DFT results

With PBEsol, we obtain for Na₃V₆N₁₁ [P4bm, tetragonal] (uniaxial strain ε = -2% along [100]) a V/N of 14 Å³ per atom.

With PBE, we obtain for NaAlTe2 [I4/mcm] (+4.5% uniaxial strain along [100], other dimensions held) a CBM effective mass of 0.31 m_e.

Calculations on PtZnSn2 [P-3m1] with PBEsol+SOC yield an electronic DOS g(EF) of 0.366 states/eV per atom and a mean Fermi velocity ⟨vF⟩ of 9.242 10⁵ m/s.

Calculations on an isolated sheet of carbon (biaxially strained in plane by +2.4%) with PBEsol yield a lowest optical phonon frequency at Γ (imaginary shown as negative) of 875.2 cm-1.

Calculations on eulytite (bismuth orthosilicate) with PBEsol yield a computed band gap Eg of 4.0 eV. In the lab, Bi4Si3O12 (I-43d) shows an optical gap of 4.35 eV (single crystal, transmission cut-off wavelength).

Calculations on Mg₂Cd₆S₃Se₅ [Cm, monoclinic] ((001) in-plane biaxial strain of -1%) with PBE yield a hole eff. mass (directional harmonic avg.) of 0.348 m_e, an energy relative to the unstrained structure of 1.324 meV/atom and an average in-plane stress (tensile positive) of -0.666 GPa.

Calculations on an isolated sheet of In₂SbAsSe₃Te₃ (same cell size and shape as Ga₂SbAsSe₃Te₃) with PBE (remark: doubtful) yield a conduction band minimum below the vacuum level of 4.8 eV.

Calculations on SnCdSSe [R3m] (on the lattice of SnGeSSe) with MACE-MPA-0 (machine-learned potential) (remark: without LO-TO splitting) yield a highest-frequency Γ mode without LO–TO splitting of 185 cm-1.

Calculations on A-type yttrium(III) oxide with PBE0@PBE yield a computed band gap Eg of 6.7 eV. Experiment gives Y2O3 (bixbyite, Ia-3) a band gap of 5.5 eV.

Calculations on 3R-copper indium oxide ((0001) in-plane biaxial strain of +2.25%) with r2SCAN yield a V/N of 14 Å³ per atom. When unstrained CuInO2 (R-3m) is measured, the volume is 13.60 Å³/atom (diffraction).

With MACE-MPA-0 (machine-learned potential), we obtain for Nb2CSb [P63/mmc] (on the lattice of Nb2CAs) (remark: without LO-TO splitting) a highest-frequency Γ mode without LO–TO splitting of 637 cm-1.

Calculations on moncheite (platinum ditelluride) with r²SCAN+rVV10 yield a density of states within about 0.2 eV of the Fermi energy of 0.383 states/eV per atom and a mean Fermi velocity ⟨vF⟩ of 5.450 10⁵ m/s.